First-principles data

crystal	symmetry	experiment	functional	result
As2FeSc6 (11-21) surface	#189	-	r2SCAN+rVV10	surface energy σ 1.46 J/m²
HfTiN2	P4/mmm	-	r2SCAN	volume 10.7 Å³/atom
AlGa2N3	#36	AlGa2N3 (alloy, P63mc): band gap 4.09 eV (film, photoluminescence peak)	HSE06	calculated minimum vertical gap between the valence and conduction bands 4.02 eV; calculated electronic band gap E_g with SOC included 4.01 eV
Ga4GeSb2Se	I-42m	-	r2SCAN+rVV10	density ρ 5.38 g/cm^3; energy relative to the most stable decomposition products 26 meV/atom; cohesive energy E_c 3.30 eV per atom